Simulation summary

1. cubic CaSiO3 perovskite in Pm-3m, neutral Ca vacancy: r2SCAN meta-GGA total magnetic moment difference (cell with one vacancy minus perfect cell) 0.00 Bohr magnetons
2. Ce4Sb3 in I-43d: r2SCAN meta-GGA formation energy from the elements -1.25 eV atom⁻¹
3. AgMgGaSe3 in Cm, neutral Ga vacancy: r2SCAN+rVV10 (remark: unsure) total magnetic moment difference (cell with one vacancy minus perfect cell) 0.00 Bohr magnetons
4. Te in P3_121, trigonal: r2SCAN meta-GGA average volume per atom 36.4 Å^3/atom; vs expt.: volume = 33.99 Å³/atom (diffraction)